Experimentally, PdTe2 (P-3m1) at ambient pressure has a band gap of 0 eV (a metal, no gap). At the BLYP level, CdI2-type PdTe2 (pressurized to 6 GPa) shows a theoretical energy band gap of 0.00 eV.

At the r²SCAN+rVV10 level, Ca2InTaO6 [P4/mmm] shows a theoretical lowest direct band-gap energy E_dir of 3.251 eV.

According to PET-MAD-S 1.6 (machine-learned potential), YCd2Ge2 [P-3m1] has a minimum optical phonon frequency ω_min at the Γ point (imaginary modes negative) of 67.08 cm^-1.

At the DFT-LDA level, In2AlP2As [P3m1] (remark: doubtful: it includes the strain energy of another functional's geometry) shows a heat of formation of -0.29 eV per atom.

According to revPBE, PbAl2HfO6 [P4/mmm] has a theoretical lowest direct band-gap energy E_dir of 2.970 eV.

Measurements on unstrained Cu2ZnSnSe4 (I-42m) find a volume of 22.93 Å³/atom (diffraction). According to PET-OMAD-S (machine-learned potential), kesterite-type Cu2ZnSnSe4 (under uniaxial strain of -4.5% in the [001] direction) has a V/N of 22.4 Å3/atom.

Experiment gives Mg2Ge (Fm-3m) a smallest direct gap of 1.64 eV. According to HSE06 hybrid DFT, antifluorite Mg2Ge [Fm-3m] has a theoretical lowest direct band-gap energy E_dir of 1.581 eV.

When unstrained SiO2 (P42/mnm) is measured, the optical gap is 8.75 eV (single crystal, 290 K, optical absorption threshold). At the r2SCAN meta-GGA level, stishovite (SiO2) [P42/mnm] (+3.6% shear strain between [001] and [100]) shows a theoretical energy band gap of 5.68 eV.

According to DFT (PBEsol), Si2CGe [Pmn21] (shear strain of +1.2% between the [001] and [010] directions) has an average DOS within approximately ±0.2 eV of the Fermi level of 0.133 states/eV per atom, an energy difference ΔE with respect to the unstrained lattice of 0.734 meV per atom and a stress in shear of 1.319 GPa.

At the r²SCAN+D3(BJ) level, Hf3ZrS5Se3 [Cm] (-0.5% biaxial strain parallel to (100)) shows a longest Zr–X distance (X = first-shell neighbor) of 2.682 Å and a strain perpendicular to the (100) plane of 0.224 %.

At the r2SCAN meta-GGA level, Ge2Si3 [C2/m] shows a heat of formation of 0.01 eV per atom.

At the HSE06@PBE level, Al8P2As3Sb3 [P3m1] (under uniaxial strain of -2.4% in the [0001] direction) shows a theoretical lowest direct band-gap energy E_dir of 0.732 eV.

According to rev-vdW-DF2, Tl2SbCl [P-6m2] has a lattice parameter along the a axis of 3.511 Å, a lattice parameter c of 23.09 Å, a ρ of 7.626 g/cm3 and an avg. NN distance rNN of 3.092 Å.

At the BLYP level, NaCdSb [Pnma] (+1.2% biaxial strain parallel to (100)) shows a theoretical energy band gap of 0.00 eV.

When YAs (Fm-3m) is measured, the volume is 24.21 Å³/atom (diffraction). At the r2SCAN meta-GGA level, NaCl-type YAs shows a V/N of 24.7 Å3/atom.

As measured, KTaO3 (Pm-3m) has a smallest direct gap of 4.35 eV (single crystal, spectroscopic ellipsometry). At the r²SCAN+rVV10 level, KTaO3 [Cmcm] shows a theoretical lowest direct band-gap energy E_dir of 4.608 eV.

According to r2SCAN meta-GGA, CoCuSi2 [Pmc21] ((001)-plane biaxial strain: +2%, cell clamped out of plane) has an average DOS within approximately ±0.2 eV of the Fermi level of 0.299 states/eV per atom.

According to DFT (PBE), W3MoO12 [P4/mmm] (-0.5% biaxial strain parallel to (001)) has a theoretical lowest direct band-gap energy E_dir of 0.203 eV.

According to PET-OMAD-S (machine-learned potential), Ga2PAs [P3m1] (lattice parameters set to In2PAs values) (remark: without LO-TO splitting) has a highest phonon wavenumber at q = 0 (without LO–TO splitting) of 254 cm^-1.

According to r2SCAN meta-GGA, In3Al3AsSb5 [Pmm2] (-1% biaxial strain parallel to (001)) has an energy difference ΔE with respect to the unstrained lattice of 1.553 meV per atom and a mean in-plane stress (negative in compression) of -0.807 GPa.

According to r2SCAN meta-GGA, CsCdIBr2 [P4/mmm] has a hole effective mass (harmonic mean over directions) of 0.721 mₑ.

According to DFT (PBEsol), Cu2SeTe [P-6m2] (ε = +1.6% along [0001], all other strain components zero) has an average DOS within approximately ±0.2 eV of the Fermi level of 0.554 states/eV per atom, a mean magnitude of the group velocity on the Fermi surface of 6.690 10⁵ m/s, an energy difference ΔE with respect to the unstrained lattice of 1.659 meV per atom and a uniaxial stress σ (positive in tension) of 1.850 GPa.

In experiments on unstrained Gd2O3 (Ia-3), the density is 7.407 g/cm³ (291 K, pycnometry). According to DFT (PBEsol), hexagonal Gd2O3 [P-3m1] (-0.5% biaxial strain in the (0001) plane) has a lattice parameter along the a axis of 3.687 Å, a lattice parameter c of 5.868 Å, a ρ of 8.713 g/cm3, an avg. NN distance rNN of 2.292 Å, a d_min(Gd–first shell) of 2.221 Å and a longest Gd–X distance (X = first-shell neighbor) of 2.576 Å.

When Ti (P63/mmc) is measured, the volume is 17.66 Å³/atom (diffraction). According to DFT-LDA, α-Ti [P63/mmc] has a V/N of 16.1 Å3/atom.